K2Mn2(SO4)3 (P212121): calculated and measured properties

Volume
- calculated, r2SCAN+U: 13.51 Å³/atom
- expt.: 13.47 Å³/atom (diffraction)